Computed values

| Formula | Space group | Case | Functional | Average volume per atom [Å³/atom] | observed |
|---|---|---|---|---|---|
| rock-salt AgCl | No. 225 | +1.6% isotropic strain within the (111) plane | DFT-PBEsol | 20.3 | unstrained AgCl (Fm-3m): volume 21.33 Å³/atom (diffraction) |
| ferberite (FeWO4) | No. 13 | uniaxial [001] strain of +0.8% | DFT-PBE | 11.3 | unstrained FeWO4 (P2/c): volume 11.31 Å³/atom (diffraction) |
| TaVSe5 | No. 6 | - | DFT-PBE | 26.9 | - |
| Mn3Fe9Co4 | No. 47 | uniaxial [001] strain of +0.75% | DFT-PBE | 11.4 | - |
| In2AlGaNAs3 | No. 160 | - | DFT-PBE | 23.0 | - |
| scheelite-type KTcO4 | No. 88 | - | MACE-MPA-0 (machine-learned potential) | 18.8 | volume 16.99 Å³/atom (diffraction) |
| SrSc2HfO6 | No. 123 | at 3 GPa | MACE-MPA-0 (machine-learned potential) | 12.7 | - |
| A15 Mo3Al | Pm-3n | +2.4% biaxial strain in the (001) plane | PET-OMAD-S (machine-learned potential) | 15.4 | - |
| Co4NiSi10 | R-3m | +1.6% biaxial strain in the (10-10) plane | DFT (LDA) | 12.5 | - |
| WVO4 | No. 14 | - | MACE-MPA-0 (machine-learned potential) | 11.7 | - |
| TaSbO5 | No. 107 | - | PET-MAD-S 1.6 (machine-learned potential) | 18.3 | - |
| Zr3Al3C5 | No. 194 | -2.4% isotropic strain within the (11-20) plane | PET-OMat-S (machine-learned potential) | 11.9 | - |
| MnSbSe2I | C2/m | spins ferromagnetic | DFT-PBEsol | 25.8 | MnSbSe2I (C2/m): volume 27.15 Å³/atom (153 K, diffraction) |
| Cu4AlSi | No. 187 | - | SevenNet-0 (machine-learned potential) | 12.5 | - |
| ordered SrZr0.5Ti0.5O3 | No. 123 | - | SevenNet-l3i5 (machine-learned potential) | 13.5 | - |
| CaZn2As2 | No. 164 | - | CHGNet 0.3.0 (machine-learned potential) | 21.6 | volume 21.03 Å³/atom (diffraction) |